Calculated properties

Formula & Symmetry & Case & Method & Remark & Ionization energy [eV] & experiment \\
\hline
α-TiNBr & Pmmn & sheet, 2 layers & r²SCAN+rVV10 & - & 6.55 & - \\
BiInSb$_2$Te$_6$ & Cm & 2D sheet, 2 monolayers & PBE+D3(BJ) & doubtful & 5.02 & - \\
ScAlN2 & P3m1 & (11-20) surface, 6.7 Å film & PBEsol & - & 4.45 & - \\
alpha-quartz SiO2 & P3221 & (0001) surface, 5.5 Å film & HSE06@PBE & - & 9.61 & SiO2 (amorphous): ionisation energy = 9.4 eV \\
MoS$_2$Se$_2$W & - & 2D sheet, +2.25% in-plane biaxial strain & HSE06 & - & 5.95 & - \\
Si9C & R3m & (11-20) surface, 3.7 Å film & PBEsol & - & 5.19 & - \\
monoclinic HNaO (110) surface & - & 9.4-Å-thick slab & HSE06 & - & 5.51 & - \\
Na2S & Pnma & (001) surface, 12.5 Å film & HSE06@PBE & - & 4.66 & - \\
PdSSe (010) surface & P2$_1$2$_1$2$_1$ & 8.6-Å-thick slab & PBEsol & - & 4.84 & - \\
NbSiC2 & P3m1 & (11-20) surface, 4.8 Å film & PBE & - & 4.66 & - \\
cubic diamond (C) & - & (110) face, slab thickness 5.0 Å, H-passivated & HSE06@PBE & - & 4.10 & - \\
S$_2$Sn (110) surface & I-42d & 8.1-Å-thick slab & PBE & - & 6.50 & S2Sn (P-3m1): ionisation energy = 6.44 eV (single crystal, 300 K, slight surface contamination, possible band bending, XPS) \\
α-GeSe & Pnma & sheet, 1 layer & HSE06@PBE & - & 4.66 & GeSe (orthorhombic (GeS-type, Pnma)): ionisation energy = 5.47 eV (photoemission) \\
zinc-blende GaN (110) surface & F-43m & 8.0-Å-thick slab & PBE & - & 5.72 & GaN (P63mc): ionisation energy = 7.5 eV (p-type; sum of electron affinity and band gap) \\
As4Te3Se3 & - & sheet & HSE06@PBE & doubtful & 4.93 & - \\
AsBiGaIn (11-20) surface & R3m & 8.9-Å-thick slab & PBE & - & 4.43 & - \\